Crystal  Space group  Functional  Cell volume per atom [Å³/atom]  observed
In5As3S3  Cm  r²SCAN  28.1  -
La2S3 (lanthanum sulfide)  P21/m  r²SCAN  27.4  La2S3 (Pnma): volume = 25.78 Å³/atom (diffraction)
Ti6AuIn  Pm-3  r²SCAN  17.2  -
Zr2Ni3P3  Pnma  r²SCAN  13.9  -